DFT results

formula & system & functional & mean atomic volume [Å³/atom] & experiment \\
\hline
chalcopyrite AgGaSe$_{2}$ & +2.4% uniaxial strain along [110] & LDA & 24.0 & unstrained AgGaSe2 (I-42d): volume = 24.26 Å³/atom (diffraction) \\